Q: What does r2SCAN shifted to the HSE06 gap give for NaMoO3(IO3) (P21)?
A: The long-wavelength index of refraction is 2.01, the clamped-ion dielectric permittivity ε(∞) is 4.03, the n(589 nm) is 2.07, the zero-frequency electronic birefringence Δn(0) is 0.140, the Δn(589 nm) is 0.157 and the Abbe number Vd is 21.

Task: estimate the r2SCAN+rVV10 shifted to the HSE06 gap result for CoGeTe₃ (No. 148).
Answer: theoretical offset of the absorption onset above the band gap 0.56 eV, direct absorption onset at α = 10 μm⁻¹ 1.44 eV, direct optical absorption coefficient α at λ = 589 nm 31 per μm and ideal solar cell efficiency η (thickness L = 0.5 μm, direct absorption) 14.1 %

Q: What does r2SCAN give for Hf₂Ru₃Sn (No. 123)?
A: The D(EF) is 0.23 per eV per atom.

Task: estimate the r2SCAN shifted to the HSE06 gap result for CaWO₄ (No. 13).
Answer: long-wavelength index of refraction 2.04, clamped-ion dielectric permittivity ε(∞) 4.15, n(589 nm) 2.08, zero-frequency electronic birefringence Δn(0) 0.105, Δn(589 nm) 0.114 and Abbe number Vd 32
Experimentally, CaWO4 (scheelite, I41/a) has an electronic permittivity of 3.75 (along c) and a size of the birefringence of 0.017 (single crystal, natural gem mineral). Experimentally, CaWO4 (tetragonal, I41/a) has a refractive index of 1.9263 (at 589 nm, 302 K).

Task: estimate the HSE06 result for AgHg2PO4 (Pbam).
Answer: theoretical minimum direct band gap 2.35 eV, theoretical electronic band gap Eg with SOC included 2.37 eV and theoretical min. direct gap (incl. SOC) 2.37 eV

Task: estimate the r2SCAN result for Ca₂Sn₃ (No. 127).
Answer: CIELAB lightness L* 79, color coordinate a* 3, b* value 7 and C* (CIELAB color) 8

Q: What does HSE06 give for Ta₂PdTe₅ (No. 63)?
A: The theoretical electronic band gap Eg with SOC included is 0.00 eV.

Q: What does r2SCAN give for Ba₆Rh₂PdAu (No. 146)?
A: The elastic tensor component C15 is -0.6 GPa.

Task: estimate the r2SCAN result for TiPd4 (I4/m).
Answer: average QTAIM charge of Ti 1.58 e and average QTAIM charge of Pd -0.40 e

Task: estimate the HSE06 result for Cs₂SF₆ (No. 164).
Answer: theoretical E_gap 4.96 eV

Q: What does r2SCAN give for NbNi₄Al (No. 12)?
A: The principal EFG component Vzz at the Nb site is 1.49 ×10²¹ V/m², the EFG asymmetry (Nb) is 0.67, the Nb quadrupolar coupling constant CQ (absolute value) is 11.5 MHz, the Nb NQR frequency ν_NQR (highest line) is 1.84 MHz, the principal EFG component Vzz at the Al site is -0.52 ×10²¹ V/m² and the EFG asymmetry (Al) is 0.61.

Task: estimate the r2SCAN+rVV10 result for RbInAl₂Br₈ (No. 148).
Answer: effective mass of electrons in the (001) plane 0.46 mₑ and electron effective mass along c 0.70 mₑ

Q: What does r2SCAN+rVV10 give for NdTeO₃Br (No. 129)?
A: The effective mass of electrons is 0.23 mₑ.

Task: estimate the r2SCAN shifted to the HSE06 gap result for EuTiSbO₆ (No. 149).
Answer: refractive index perpendicular to the c axis at 589 nm 2.06 and nc(589 nm) 2.02

Q: What does r2SCAN give for LaY₂Ir₇Cu₂ (No. 166)?
A: The La 5d orbital occupancy per atom is 2.3, the occupied La 5d band centre relative to EF is -3.05 eV, the La 4f orbital occupancy per atom is 0.2, the occupied La 4f band centre relative to EF is -2.01 eV, the Y 4d orbital occupancy per atom is 2.1 and the occupied Y 4d band centre relative to EF is -3.04 eV.

Q: What does r2SCAN+rVV10 give for CsKTlSb (Amm2)?
A: The mh* along c is 0.51 mₑ, the effective hole mass parallel to a is 0.99 mₑ and the hole effective mass along b is 2.4 mₑ.

Q: What does r2SCAN+rVV10 give for Y4AuTe3 (Cmmm)?
A: The partial DOS of Y 4d states at EF per eV and Y atom is 0.94, the partial DOS of Au 5d states at EF per eV and Au atom is 0.068, the partial DOS of Te 5s states at EF per eV and Te atom is 0.005 and the partial DOS of Te 5p states at EF per eV and Te atom is 0.10.

Task: estimate the r2SCAN+U result for BiNiO4 (I41md).
Answer: electron effective mass for density of states calculations 0.30 mₑ, effective density of states for electrons at T = 300 K 4.2e+18 cm^-3, energy difference from the first conduction band to the next with the same spin 0.24 eV, opposite-spin CB edge relative to the overall CB minimum 0.04 eV, effective mass of a hole (m*h) 1.9 mₑ and hole DOS effective mass 1.2 mₑ

Task: estimate the r2SCAN result for LaPdSn₃ (No. 107).
Answer: Sn 5s orbital occupancy per atom 1.4, occupied Sn 5s band centre relative to EF -7.56 eV, Sn 5p orbital occupancy per atom 2.6 and occupied Sn 5p band centre relative to EF -3.29 eV

Q: What does r2SCAN give for Ba2Mg7F18 (P-1)?
A: The mean Bader basin volume V_Bader of Ba is 23.1 Å^3, the mean Bader basin volume V_Bader of Mg is 4.4 Å^3 and the mean Bader basin volume V_Bader of F is 13.9 Å^3.

Q: What does r2SCAN give for Sc₂Co₂In (No. 65)?
A: The interband imaginary permittivity ε″ at 3 eV is 16 and the interband imaginary permittivity ε″ at 5 eV is 7.8.

Task: estimate the r2SCAN result for ScNbCo2Sb2 (Pmn21).
Answer: bulk/shear modulus ratio 1.67, longitudinal wave velocity 5.74 km s⁻¹, shear sound velocity 3.31 km s⁻¹, average sound speed v_avg 3.68 km s⁻¹, Debye temperature 419 K and minimum lattice thermal conductivity 1.0 W m-1 K-1

Task: estimate the r2SCAN result for La₂ZrCo (No. 62).
Answer: ΔEf 0.07 eV per atom

Q: What does r2SCAN give for ScMg₂Rh (No. 99)?
A: The wavelength of the dip in reflectivity is 470 nm and the dip reflectivity R_dip is 47 %.

Q: What does r2SCAN give for Na₂InGaF₆ (No. 146)?
A: The mean Bader basin volume V_Bader of Na is 8.4 Å^3, the mean Bader basin volume V_Bader of In is 28.5 Å^3, the mean Bader basin volume V_Bader of Ga is 6.6 Å^3 and the mean Bader basin volume V_Bader of F is 15.9 Å^3.

Q: What does r2SCAN give for TlH₂PO₄ (No. 2)?
A: The H–O nearest-neighbor distance is 1.01 Å, the P–O nearest-neighbor distance is 1.51 Å and the Tl–O nearest-neighbor distance is 2.67 Å.

Q: What does r2SCAN+rVV10 give for Ba₁₂PdPt₅ (No. 12)?
A: The ΔEf is -0.63 eV per atom.

Task: estimate the r2SCAN result for Ti4PS5 (C2/m).
Answer: D(EF) 0.53 per eV per atom

Q: What does r2SCAN give for ZrV₁₄W (No. 65)?
A: The Zr 4d orbital occupancy per atom is 3.5, the occupied Zr 4d band centre relative to EF is -2.02 eV, the V 3d orbital occupancy per atom is 3.9, the occupied V 3d band centre relative to EF is -1.54 eV, the W 5d orbital occupancy per atom is 5.2 and the occupied W 5d band centre relative to EF is -2.21 eV.

Q: What does HSE06 give for RbTa3O6(SeO3)2 (P-3m1)?
A: The theoretical E_gap is 4.18 eV.

Task: estimate the r2SCAN result for LaPt₂Al (No. 62).
Answer: intraband plasma frequency 3.21 eV, rms electron group velocity at EF 3.94 ×10⁵ m/s, ρ0λ product 20.3 ×10⁻¹⁶ Ω m², ωp,min 2.87 eV, maximum plasma frequency 3.62 eV and resistivity scaling figure of merit ρλ for the best axis 16.3 ×10⁻¹⁶ Ω m²

Task: estimate the HSE06 result for BiCuP₂Se₆ (No. 148).
Answer: theoretical E_gap 1.94 eV
When BiCuP2Se6 (P-31c) is measured, the band gap is 1.2 eV (powder, 295 K, diffuse reflectance).